Calculated properties

According to HSE12+SOC, a (110)-oriented surface of La2PtN2 (lanthanum platinum nitride) (I4/mmm) (film thickness 10.5 Å) has a calculated energy gap of 0.50 eV.

According to r2SCAN, B replacing C (B_C) (next to 4 Ge) in Ge6Si5C3 (Cm) (1 of 6 replaced) has a substitution energy of -1.04 eV.

In the lab, MgCr2O4 (Fd-3m) shows an optical gap of 1.95 eV (nanostructure, diffuse reflectance). In the lab, MgCr2O4 (I41/amd) shows an ordered moment of 1.94 μB (for Cr, neutron diffraction). According to HSE06, MgCr2O4 (Cmcm) (remark: not the ground state) has a calculated maximum gap around the Fermi energy of 3.296 eV, a calculated HOMO-LUMO gap of 3.296 eV and a maximum atom-resolved spin moment of 2.582 μ_B.

At the HSE06 level, BeHgS2 (beryllium mercury sulfide) (I-42d) shows a calculated maximum gap around the Fermi energy of 2.520 eV and a calculated HOMO-LUMO gap of 2.520 eV.

At the r2SCAN level, NiPdZn10 intermetallic (Imm2) shows a near-Fermi-level density of states (DOS, window half-width ≈ 0.4 eV) of 0.274 states/eV per atom and a ΔE_mix vs. P-62m PdZn5 and P-62m NiZn5 of 1.390 meV per atom.

In experiments on undoped Bi2S3 (Pnma), the band gap is 1.3 eV (direct). According to DD-RSH-CAM, a neutral S vacancy defect (Vac_S) (6-fold site) in Bi2S3 (bismuth trisulfide) (P-1) (30 atoms/cell) has a calculated maximum gap around the Fermi energy of 0.225 eV and a calculated HOMO-LUMO gap of 0.225 eV.

According to PBEsol, a neutral Ca vacancy defect (Vac_Ca) (10-fold site) in Ca5Ag intermetallic (C2/m) (supercell size: 36 atoms, chemical potential limit: Ag-rich) has a defect formation enthalpy ΔHf of 0.99 eV.

At the rev-vdW-DF2 level, a neutral H interstitial defect (H_i) in CdSnSe2 (cadmium tin selenide) (P-1) (24-atom cell, chemical potentials of the pure elements) (remark: doubtful: it includes the strain energy of another functional's geometry) shows a defect formation enthalpy ΔHf of 1.48 eV.

At the HSE06 level, the (11-20) surface of SrLaAg2Ge2 (P-3m1) (4.5 Å film) shows a calculated energy gap of 0.00 eV.

At the PBEsol level, a neutral P vacancy defect (Vac_P) (8-fold site) in Co7P4 (cobalt phosphide) (P-6m2) (33 atoms/cell) shows a near-Fermi-level density of states (DOS, window half-width ≈ 0.4 eV) of 0.921 states/eV per atom, a spin polarization ratio near the Fermi energy of -27.68 %, a total spin moment ms of the cell of 7.713 μ_B and a maximum atom-resolved spin moment of 1.663 μ_B.

At the r²SCAN+D3(BJ) level, Bi6SeS5Te3 (Cm) shows a calculated energy gap of 0.83 eV.

At the vdW-DF-C09 level, SrBiSe2F (P4/nmm) shows an electron effective mass m* of 0.13 m0.